DFT results

formula	symmetry	case	functional	result	expt.
Cd₂Hg₂STe₃	P1	uniaxial strain ε = -3% along [001]	HSE03	calculated min. direct gap 0.525 eV	-
2H-S₂W	P6₃/mmc	strained +2.4% in shear between [112̄0] and [11̄00]	HSE06+D3	calculated min. direct gap 2.368 eV; energy difference ΔE with respect to the unstrained lattice 3.032 meV/atom; σ_shear 2.493 GPa	unstrained S2W (P63/mmc): smallest direct gap = 1.97 eV (spectroscopic ellipsometry)
epsilon-Bi2O3	Pccn	+2% uniaxial strain along [100], other dimensions held	evGW0@PBEsol	calculated min. direct gap 3.183 eV; median of the energy distribution of optical transitions 6.986 eV	unstrained Bi2O3 (β, tetragonal, P-421c): band gap = 2.58 eV
fcc Kr	Fm3̄m	-	PBEsol+D3+SOC	calculated min. direct gap 6.912 eV	band gap = 11.59 eV
Ag₂As₂BaMgO₈	P3̄	-	N12-SX	calculated min. direct gap 3.995 eV	-
Al₄GeS₁₀Zr	Amm2	-	HSE06 hybrid DFT	calculated min. direct gap 1.613 eV	-
Al₂CaTe₄	I422	(110) in-plane biaxial strain of +1%	AM05	calculated min. direct gap 1.483 eV	-
Hg₂MgSe₆Zn₃	Pmm2	-	evGW0@r2SCAN	calculated min. direct gap 1.530 eV; median of the energy distribution of optical transitions 5.945 eV	-
C₆H₁₆Al₂Cl₄N₂	P1̄	uniaxial strain ε = -0.5% along [010]	HISS	calculated min. direct gap 7.963 eV	-
Zn4SSe2Te	Pmm2	at 4 GPa	GGA-PBEsol	calculated min. direct gap 1.129 eV	-
Sc2CI2	P-3m1	-1.5% biaxial strain in the (0001) plane, other dimensions held	HSE06+D3	calculated min. direct gap 1.880 eV; energy difference ΔE with respect to the unstrained lattice 6.466 meV/atom; half-trace of the in-plane stress tensor (compression negative) -3.113 GPa	-
F₆Mo	Pnma	uniaxial strain ε = +1.5% along [001]	GW (G0W0@r2SCAN)	calculated min. direct gap 7.627 eV	-